Calculated properties

formula  symmetry  functional  result  experimental value
BaIrO3  Pm-3m  DFT (r2SCAN)  longitudinal speed of sound 5.38 km/s; transverse speed of sound 2.79 km/s; Debye temperature 394 K  BaIrO3 (3C): Debye temperature = 335 K (calorimetric, low-temperature specific heat)
LaTi2Al20  Fd-3m  revPBE+D3  volume 16.4 Å³/atom  volume = 17.52 Å³/atom (298 K, diffraction)
MgZn2-type GdRu2  -  rVV10  spin moment of Gd 7.00 μB; spin moment of Ru 0.20 μB  -
CuP2  P21/c  PBE+D3  lattice constant a 5.744 Å; lattice constant b 4.752 Å; lattice constant c 7.420 Å; cell angle β 113.01 degrees  a = 5.8, b = 4.806, c = 7.526 Å (X-ray diffraction, on the paper's own axes)
SrHI3O9  P2_1/c  BEEF-vdW  volume 16.6 Å³/atom  -
orthorhombic SiP  Cmc21  rVV10  volume 21.1 Å³/atom  volume = 20.64 Å³/atom (293 K, diffraction)
Th3P4-type La3Se4  -  HSE06+D3  formation energy -2.35 eV/atom  formation enthalpy = -1340 kJ/mol (298 K)
cubic ZrN  -  PET-OMATPES (a learned potential that was trained on r²SCAN), at its own relaxed structure and not DFT's  formation energy -1.95 eV/atom  formation enthalpy = -365.3 kJ/mol (298 K, NIST-JANAF thermochemical tables)
γ-Ni2SiO4  -  r²SCAN+D4  lattice constant a 8.026 Å  a = 8.043 Å (γ (spinel), 296 K, X-ray diffraction)
B2 TmAu  -  HSEsol  formation energy -0.92 eV/atom  -
Li2WO3(TeO3)  P21/c  DFT (r2SCAN)  formation energy -2.01 eV/atom  -
perovskite KZnF3  Pm-3m  LAK  lattice constant a 4.055 Å  a = 4.06 Å (perovskite, cubic or pseudocubic cell)
L12 TaRh3  Pm-3m  r²SCAN+D4  formation energy -0.64 eV/atom  -
RbCuZrS3  Cmcm  DFT-LDA  formation energy -1.37 eV/atom  -
B1 AgBr  -  AM05  formation energy -0.23 eV/atom  formation enthalpy = -100 kJ/mol (NaCl type)
Sc5Si3  P6_3/mcm  PBE+D3  lattice constant a 7.807 Å; lattice constant c 5.725 Å  a = 7.861, c = 5.812 Å (Mn5Si3 type)